Q: What does r2SCAN+rVV10 give for La3CBi (P4/mbm, #127) (without spin polarization)?
A: The mean atomic volume is 28.1 Å3/atom.

Task: estimate the r²SCAN result for Ca2PbSnSi2O10 (P21).
Answer: mean atomic volume 13.4 Å3/atom

Q: What does r2SCAN+D4 give for PtGe2Te2I2Cl2 (P-3m1, #164)?
A: The mean atomic volume is 29.7 Å3/atom.

Q: What does r²SCAN give for TiNbMo (P3m1, #156)?
A: The mean atomic volume is 16.7 Å3/atom.

Task: estimate the r2SCAN0 result for Ba16GaZr3O24 (P1).
Answer: mean atomic volume 18.0 Å3/atom

Q: What does r²SCAN give for Lu5ScAl6O18 (Pmc21)?
A: The mean atomic volume is 9.8 Å3/atom.

Q: What does r²SCAN give for Zr4C2PCl2 (P63/mmc)?
A: The mean atomic volume is 17.6 Å3/atom.

Q: What does r²SCAN give for CsB4O6 (R-3, #148)?
A: The mean atomic volume is 13.1 Å3/atom.

Q: What does r²SCAN give for Zr2Fe3Ni (R-3m, #166)?
A: The mean atomic volume is 14.5 Å3/atom.

Task: estimate the r²SCAN result for Cu3O4 (P-1, #2).
Answer: mean atomic volume 11.4 Å3/atom

Q: What does r2SCAN+U give for CuCoO2 (C2/m, #12)?
A: The mean atomic volume is 9.9 Å3/atom.
Experimentally, CuCoO2 (R-3m) has a volume of 10.05 Å³/atom (diffraction).

Task: estimate the r²SCAN result for TlTi6O4N4 (P21/m, #11).
Answer: mean atomic volume 11.9 Å3/atom

Q: What does HSE give for Mg5Sn12GeO30 (Amm2, #38)?
A: The mean atomic volume is 13.1 Å3/atom.

Q: What does r²SCAN give for TiWMn2Fe2Si2 (I-42d, #122)?
A: The mean atomic volume is 11.6 Å3/atom.

Q: What does r2SCAN+rVV10 give for OsSbSe (P21/c)?
A: The mean atomic volume is 20.0 Å3/atom.

Q: What does r²SCAN give for RbTl3Ca8CoTa9NbSbO39 (P1, #1)?
A: The mean atomic volume is 14.2 Å3/atom.

Q: What does r²SCAN give for Ta8SeS (C2/m)?
A: The mean atomic volume is 18.3 Å3/atom.

Q: What does r²SCAN give for ScRh3Au2 (P-3m1, #164)?
A: The mean atomic volume is 15.8 Å3/atom.

Task: estimate the r²SCAN result for GeMoO5 (P4/n, #85).
Answer: mean atomic volume 12.4 Å3/atom

Q: What does r2SCAN+rVV10 give for Ba3Ge2Si2Te (Cm)?
A: The mean atomic volume is 33.0 Å3/atom.

Q: What does r2SCAN0 give for PtAl7F24 (C2/m, #12)?
A: The mean atomic volume is 11.7 Å3/atom.

Task: estimate the r2SCAN+rVV10 result for TiSnWO7 (P21/c, #14).
Answer: mean atomic volume 11.3 Å3/atom

Task: estimate the r²SCAN result for CsNaSr6Nb16O32 (Pm, #6).
Answer: mean atomic volume 13.9 Å3/atom

Q: What does r2SCAN+rVV10 give for PbP2N4 (Pna21, #33)?
A: The mean atomic volume is 13.1 Å3/atom.

Task: estimate the r2SCAN+rVV10 result for K4Bi2S (C2/m, #12).
Answer: mean atomic volume 34.1 Å3/atom

Task: estimate the PBE0 result for double perovskite La2MgSnO6.
Answer: mean atomic volume 12.9 Å3/atom

Task: estimate the r²SCAN result for Y3AgO6 (P-1, #2).
Answer: mean atomic volume 13.5 Å3/atom

Q: What does HSE give for BaNi4O8 (R-3m)?
A: The mean atomic volume is 13.5 Å3/atom.

Q: What does r²SCAN give for Ni7Pt (R-3m)?
A: The mean atomic volume is 11.4 Å3/atom.

Task: estimate the r²SCAN result for Ni4Zn2AlGe (I4/mmm, #139).
Answer: mean atomic volume 11.7 Å3/atom

Q: What does r²SCAN give for Ti2Nb2Re2HgBi (Pmma, #51)?
A: The mean atomic volume is 19.4 Å3/atom.

Q: What does r²SCAN give for Li3CuO2 (P42/mcm, #132)?
A: The mean atomic volume is 9.2 Å3/atom.